Computed values

Calculations on tetragonal HgS (mercuric sulfide) (space group P4_2/mnm) with MS0 yield a cell volume per atom of 27.4 Å3/atom. Experiment gives HgS (F-43m) a volume of 25.05 Å³/atom (diffraction).
With DFT-PBEsol, we obtain for Al4PAs2Sb (space group I-42m) a cell volume per atom of 23.7 Å3/atom.
Calculations on Cu4Ag (space group C2/m) with DFT-HSE06 yield a cell volume per atom of 13.2 Å3/atom.
With DFT-PBEsol, we obtain for BaSnS3 (space group R-3c) a cell volume per atom of 24.8 Å3/atom.
With SevenNet-l3i5 (machine-learned potential), we obtain for tetragonal ordered AgAl0.5Ga0.5S2 (space group I-4) a cell volume per atom of 21.9 Å3/atom.
Calculations on orthorhombic W3TaSe4Te4 (space group Pmm2) with rVV10 yield a cell volume per atom of 24.5 Å3/atom.
Calculations on orthorhombic NbTa2W3 (space group Cmm2) with optPBE-vdW yield a cell volume per atom of 17.2 Å3/atom.
Calculations on rhombohedral Ba3SiSeS3O (space group R3m) with DFT (LDA) yield a cell volume per atom of 27.0 Å3/atom.
Calculations on In2SnI4 (space group C2/m) with MS-B86bl yield a cell volume per atom of 49.7 Å3/atom.
Calculations on rhombohedral ScAl3 (scandium trialuminide) (space group R-3m) with MS-B86bl yield a cell volume per atom of 17.5 Å3/atom.
Calculations on tetragonal Na2LiPSe4 (space group I-4) with DFT-PBEsol yield a cell volume per atom of 24.1 Å3/atom.
Calculations on trigonal C7Ge4Si (space group P3m1) with HSEsol+SOC yield a cell volume per atom of 10.9 Å3/atom.